ordered ZrNiGe0.5Si0.5 [Pmn21] by DFT-LDA → mass density 7.586 g/cm^3, avg. NN distance rNN 2.462 Å, lattice parameter a 3.789 Å, b-axis lattice constant 6.429 Å, lattice parameter c 7.199 Å, mean radius of the first coordination shell around the zirconium site 2.905 Å
CrS2 [Fd-3m], +3% isotropic strain within the (001) plane by DFT (PBEsol) → mass density 3.738 g/cm^3, avg. NN distance rNN 2.311 Å, shortest S–neighbor distance in the first coordination shell 2.311 Å, longest S–neighbour distance in the first coordination sphere 2.336 Å, relative change in the (001) interplanar spacing -3.260 %
NaCuClBr [R3m] by DFT (PBE) (remark: doubtful) → mass density 3.707 g/cm^3, avg. NN distance rNN 2.597 Å, mean distance between the copper site and the 6 closest atoms 2.773 Å
ordered In0.125Al0.875N [P4/mmm] by DFT (PBEsol) → mass density 4.817 g/cm^3, avg. NN distance rNN 1.996 Å, lattice parameter a 2.941 Å, lattice parameter c 16.57 Å, mean distance between the indium site and the 6 closest atoms 2.164 Å
PbAl2HfO6 [I-42m] by DFT (PBEsol) → mass density 8.670 g/cm^3, avg. NN distance rNN 1.992 Å, lattice parameter a 5.211 Å, lattice parameter c 7.556 Å, mean distance between the lead site and the 20 closest atoms 2.887 Å
LaHfPt2 [Amm2] by DFT-LDA → mass density 14.26 g/cm^3, avg. NN distance rNN 2.827 Å, lattice parameter a 4.387 Å, b-axis lattice constant 3.561 Å, lattice parameter c 10.55 Å, mean distance between the lanthanum site and the 5 closest atoms 2.862 Å
Ti2W2RuCu3 [I4mm] by DFT (PBE) → mass density 10.80 g/cm^3, avg. NN distance rNN 2.591 Å, lattice parameter a 4.448 Å, lattice parameter c 11.74 Å, mean distance between the ruthenium site and the 14 closest atoms 2.829 Å
chalcopyrite MgSiAs2 by r2SCAN meta-GGA → mass density 3.592 g/cm^3, avg. NN distance rNN 2.424 Å, lattice parameter a 5.912 Å, lattice parameter c 10.70 Å, mean distance between the magnesium site and the 4 closest atoms 2.615 Å; vs measured: a = 5.908, c = 10.6 Å
LaInGe [P-6m2] by DFT (PBE) → mass density 6.814 g/cm^3, avg. NN distance rNN 2.921 Å, lattice parameter a 4.622 Å, lattice parameter c 4.298 Å, mean distance between the indium site and the 3 closest atoms 2.669 Å
CoTi2 [P-3m1] by DFT (PBE) → mass density 5.822 g/cm^3, avg. NN distance rNN 2.526 Å, lattice parameter a 2.886 Å, lattice parameter c 6.115 Å, mean distance between the titanium site and the 3 closest atoms 2.526 Å
Y2GeSiO7 [Cm] by DFT (PBE) → mass density 4.242 g/cm^3, avg. NN distance rNN 1.795 Å, lattice parameter a 6.985 Å, b-axis lattice constant 9.153 Å, lattice parameter c 4.894 Å, conventional unit cell angle β 102.2 deg
orthorhombic BaCl2 by PBE+D3(BJ) → mass density 3.981 g/cm^3, avg. NN distance rNN 3.103 Å, lattice parameter a 7.828 Å, b-axis lattice constant 4.718 Å, lattice parameter c 9.408 Å, shortest distance between barium and a neighbouring atom 3.055 Å; vs measured: density = 3.856 g/cm³ (297 K), a = 7.865, b = 4.731, c = 9.421 Å (quoted from Brackett et al., on the paper's own axes)
HfZrNi6B [P4mm] by DFT (PBE) → mass density 9.416 g/cm^3, avg. NN distance rNN 2.307 Å, lattice parameter a 3.617 Å, lattice parameter c 8.527 Å, mean radius of the first coordination shell around the nickel site 2.528 Å
NbOTe [Cmmm] by DFT (PBEsol) → mass density 7.199 g/cm^3, avg. NN distance rNN 2.294 Å, lattice parameter a 6.700 Å, b-axis lattice constant 9.974 Å, lattice parameter c 3.266 Å, mean distance between the tellurium site and the 3 closest atoms 2.757 Å
Mg3GeO4 [Cm] by rVV10 → mass density 3.890 g/cm^3, avg. NN distance rNN 2.038 Å, lattice parameter a 4.322 Å, b-axis lattice constant 4.249 Å, lattice parameter c 9.920 Å, conventional unit cell angle β 100.9 deg
MoSTe [R3m] by PBE+D3(BJ) → mass density 7.027 g/cm^3, avg. NN distance rNN 2.515 Å, lattice parameter a 3.324 Å, lattice parameter c 18.94 Å, mean distance between the molybdenum site and the 3 closest atoms 2.416 Å
CdSO4 [Cmcm] by DFT (PBEsol) → mass density 4.375 g/cm^3, avg. NN distance rNN 1.610 Å, lattice parameter a 5.339 Å, b-axis lattice constant 8.273 Å, lattice parameter c 7.166 Å, mean distance between the cadmium site and the 6 closest atoms 2.295 Å; vs measured: CdSO4 (rhombic, Pmn21): density = 4.69 g/cm³
ordered Cd0.875Hg0.125Se [Cm] by DFT (PBEsol) → mass density 5.927 g/cm^3, avg. NN distance rNN 2.638 Å, lattice parameter a 14.09 Å, b-axis lattice constant 8.625 Å, lattice parameter c 7.469 Å, conventional unit cell angle β 90.00 deg
SnGeAs2 [P3m1] by PBE+D3(BJ) → mass density 4.826 g/cm^3, avg. NN distance rNN 2.525 Å, lattice parameter a 3.934 Å, lattice parameter c 8.758 Å, mean distance between the tin site and the 3 closest atoms 2.675 Å
ordered SnSe0.5Te0.5 [P4/mmm] by DFT (PBEsol) → mass density 6.393 g/cm^3, avg. NN distance rNN 3.066 Å, lattice parameter a 4.336 Å, lattice parameter c 6.134 Å, mean distance between the tin site and the 6 closest atoms 3.066 Å
CaH2 [P4/nmm], pressure: 16 GPa by DFT (PBE) → mass density 2.438 g/cm^3, avg. NN distance rNN 2.130 Å, shortest distance between calcium and a neighbouring atom 2.089 Å; vs measured: CaH2 (Pnma) at ambient pressure: density = 1.9 g/cm³ (298 K)
HfCl4 [P2/c] by r2SCAN+D3(BJ) → mass density 3.963 g/cm^3, lattice parameter a 6.286 Å, b-axis lattice constant 7.318 Å, lattice parameter c 6.168 Å, conventional unit cell angle β 108.9 deg, mean distance between the hafnium site and the 6 closest atoms 2.468 Å; vs measured: density = 3.9 g/cm³, a = 6.327, b = 7.377, c = 6.2 Å (diffraction, on the paper's own axes)
Ge2Au2Te5 [P-3m1] by rVV10 → mass density 7.994 g/cm^3, avg. NN distance rNN 2.955 Å, lattice parameter a 4.266 Å, lattice parameter c 15.51 Å, mean distance between the gold site and the 6 closest atoms 2.939 Å
Na4H3F [Pm-3m], +0.5% uniaxial strain along [110] by DFT (PBEsol) → mass density 1.766 g/cm^3, avg. NN distance rNN 2.370 Å, shortest H–neighbor distance in the first coordination shell 2.370 Å, longest H–neighbour distance in the first coordination sphere 2.378 Å, avg. transverse strain εT -0.096 %
Al2Ir [P4/mmm] by DFT (PBE) → mass density 7.899 g/cm^3, avg. NN distance rNN 2.564 Å, lattice parameter a 4.286 Å, lattice parameter c 2.817 Å, mean distance between the iridium site and the 10 closest atoms 2.615 Å
MgAg2 [P63/mmc] by DFT (PBEsol) → mass density 7.092 g/cm^3, avg. NN distance rNN 2.821 Å, lattice parameter a 5.461 Å, lattice parameter c 8.705 Å, shortest distance between silver and a neighbouring atom 2.664 Å
ordered TiS1.75Se0.25 [R3m] by DFT (PBEsol) → mass density 3.633 g/cm^3, avg. NN distance rNN 2.396 Å, lattice parameter a 6.865 Å, lattice parameter c 16.63 Å, mean distance between the titanium site and the 6 closest atoms 2.425 Å
Sc2InAl3N6 [Amm2] by DFT (PBE) → mass density 4.905 g/cm^3, avg. NN distance rNN 2.059 Å, lattice parameter a 4.398 Å, b-axis lattice constant 4.403 Å, lattice parameter c 12.93 Å, mean distance between the aluminum site and the 6 closest atoms 2.156 Å
hcp Au [P63/mmc] by DFT (PBEsol) → mass density 19.23 g/cm^3, avg. NN distance rNN 2.859 Å, lattice parameter a 2.859 Å, lattice parameter c 4.804 Å, mean distance between the gold site and the 12 closest atoms 2.887 Å; vs measured: a = 2.9, c = 4.88 Å (diffraction); Au (Fm-3m): density = 19280 kg/m³ (bulk)
Mg2SnO4 [P-3m1] by DFT (PBEsol) → mass density 4.551 g/cm^3, avg. NN distance rNN 1.981 Å, lattice parameter a 6.087 Å, lattice parameter c 5.260 Å, mean distance between the tin site and the 4 closest atoms 1.965 Å; vs measured: Mg2SnO4 (spinel, Fd-3m): density = 4.864 g/cm³ (X-ray density)
CaAu2Cd [Fm-3m] by DFT (PBEsol) → mass density 11.16 g/cm^3, avg. NN distance rNN 2.978 Å, lattice parameter a 6.877 Å, mean distance between the gold site and the 8 closest atoms 2.978 Å
ordered Hg0.5Mg0.5Se0.5Te0.5 [Pmm2] by DFT (PBE) → mass density 5.598 g/cm^3, avg. NN distance rNN 2.699 Å, lattice parameter a 4.518 Å, b-axis lattice constant 4.522 Å, lattice parameter c 6.264 Å, mean distance between the magnesium site and the 4 closest atoms 2.710 Å